{"compound": "orthorhombic Cs2LiO4V", "space_group": "No. 36", "method": "r²SCAN+rVV10", "atomic volume [Å³ per atom]": 18.4, "experimental value": "volume = 19.02 Å³/atom (diffraction)"}
{"compound": "(101)-oriented orthorhombic BGaO4Pb surface", "space_group": "No. 62", "method": "r²SCAN", "surface energy σ [J m⁻²]": 0.71}
{"compound": "cubic GeS4Te4V4", "space_group": "No. 216", "method": "r²SCAN", "largest site-resolved magnetic moment [μ_B]": 1.40, "magnetization [T]": 0.00, "lowest energy among non-FM spin configurations, referenced to FM [meV per magnetic atom]": -41}
{"compound": "tetragonal Co7Fe3", "space_group": "No. 123", "method": "r²SCAN", "largest site-resolved magnetic moment [μ_B]": 3.06, "magnetization [T]": 2.27, "abs(P(EF)) [%]": 51, "lowest energy among non-FM spin configurations, referenced to FM [meV per magnetic atom]": 123, "experimental value": "Co7Fe3 (Im-3m): saturation magnetisation = 1.933 T (298 K)"}
{"compound": "Al2CTe", "space_group": "I-42d", "method": "r²SCAN+rVV10", "ΔHf [eV per atom]": -0.26}
{"compound": "tetragonal PbSc3", "space_group": "No. 139", "method": "r²SCAN", "calculated energy band gap [eV]": 0.00}
{"compound": "orthorhombic NaRh2Sm2", "space_group": "No. 71", "method": "r²SCAN", "mass per unit volume [g/cc]": 7.90, "E_hull (compound itself excluded from the hull) [meV per atom]": 174, "electronic density of states at the Fermi level N(EF) [per eV per atom]": 0.37}
{"compound": "Hf4NiGa", "space_group": "P4/mcc", "system": "(111) surface", "method": "r²SCAN", "work function [eV]": 3.77}
{"compound": "Sr3ZnAs2O9", "space_group": "P-3m1", "system": "(11-21) surface", "method": "r²SCAN", "remark": "perhaps lowered by a distortion", "surface energy σ [J m⁻²]": 0.64}
{"compound": "triclinic Ca3Cr2LaO12Ti2", "space_group": "No. 1", "method": "r²SCAN+U", "mass per unit volume [g/cc]": 4.83, "E_hull (compound itself excluded from the hull) [meV per atom]": 14}
{"compound": "NiIrSi", "space_group": "Pnma", "method": "GGA-PBEsol", "mass per unit volume [g/cc]": 12.79, "E_hull (compound itself excluded from the hull) [meV per atom]": 15, "electronic density of states at the Fermi level N(EF) [per eV per atom]": 0.70}
{"compound": "BaLaAgS3", "space_group": "Pnma", "method": "r²SCAN+rVV10", "ΔHf [eV per atom]": -1.96}
{"compound": "Mg4TiN4", "space_group": "P-1", "method": "AFQMC on the volume (with the RPA's size correction)", "AFQMC bulk modulus [GPa]": 130.9, "volume from auxiliary-field quantum Monte Carlo [Å³ per atom]": 11.96, "ΔV/V (AFQMC − DFT) [%]": 0.8}
{"compound": "GaAl3N4", "space_group": "Pm", "method": "r²SCAN", "K0 [GPa]": 208}
{"compound": "tetragonal H9Ni2Sr3", "space_group": "No. 139", "method": "r²SCAN", "remark": "the crystal is unstable", "ΔE for H2 release [eV per molecule]": -2.07}
{"compound": "Ag2HgSiSe4", "space_group": "I-42m", "method": "the RPA on the bulk modulus (on r²SCAN's orbitals)", "B0 (RPA) [GPa]": 57.8}
{"compound": "(120)-oriented orthorhombic AuCs3Sn4 surface", "space_group": "No. 59", "method": "r²SCAN", "remark": "may be polar", "surface energy σ [J m⁻²]": 0.25}
{"compound": "(001)-oriented monoclinic C22F14 surface", "space_group": "No. 12", "method": "r²SCAN+rVV10", "surface energy σ [J m⁻²]": 0.10}
{"compound": "(111)-oriented monoclinic Cu2Te3 surface", "space_group": "No. 12", "method": "r²SCAN+rVV10", "surface energy σ [J m⁻²]": 0.38}
{"compound": "cubic FeGa6Tb2", "space_group": "No. 225", "method": "r²SCAN", "remark": "4f moments left out", "net magnetization [μB per atom]": 0.25}
{"compound": "AgAl3As2Se2", "space_group": "P-4m2", "method": "r²SCAN", "modulus of elasticity in shear [GPa]": 27, "E-modulus [GPa]": 72}
{"compound": "orthorhombic Al2Co3Ge2", "space_group": "No. 71", "method": "r²SCAN", "atomic volume [Å³ per atom]": 12.8}
{"compound": "(11-20)-oriented rhombohedral CdGaPS surface", "space_group": "No. 160", "method": "r²SCAN", "ionization potential (IP) [eV]": 5.76}
{"compound": "monoclinic Al2O15Ti7", "space_group": "No. 12", "method": "r²SCAN", "ΔHf [eV per atom]": -3.26}
{"compound": "rock-salt HfC", "space_group": "Fm-3m", "method": "r²SCAN", "modulus of elasticity in shear [GPa]": 195, "E-modulus [GPa]": 463, "experimental value": "shear modulus = 186 GPa (average shear modulus), Young's modulus = 410 GPa (reference value at or below room temperature)"}
{"compound": "hexagonal Fe3SiZr2", "space_group": "No. 194", "method": "PBEsol+DMFT at 600 K with a fixed double counting", "magnetic-ion contribution to the states at the poorer edge of the DMFT gap (0 if there is no gap or a wide band sets it) [%]": 0.00, "mean persistent Fe moment (DMFT) [μ_B]": 1.05}
{"compound": "hexagonal Al3Ni2Sc3", "space_group": "No. 189", "method": "r²SCAN", "modulus of elasticity in shear [GPa]": 47.7, "E-modulus [GPa]": 124}
{"compound": "tetragonal As2F2GaLiSr2", "space_group": "No. 115", "method": "r²SCAN", "net magnetization [μB per atom]": 0.00}
{"compound": "(112)-oriented tetragonal AgCd8Mg2 surface", "space_group": "No. 123", "method": "r²SCAN", "work function [eV]": 3.92}
{"compound": "Mn2TiO6", "space_group": "P-31m", "method": "r²SCAN", "calculated energy band gap [eV]": 1.74}
{"compound": "orthorhombic H4Mg2Os", "space_group": "No. 63", "method": "HSE", "calculated minimum direct energy gap [eV]": 2.99, "calculated Eg (with SOC) [eV]": 2.22}
{"compound": "tetragonal CoH5Mg2", "method": "HSE", "calculated energy band gap [eV]": 1.32, "experimental value": "band gap = 2.0 eV (empty Mg p-states to valence band edge, X-ray absorption and emission)"}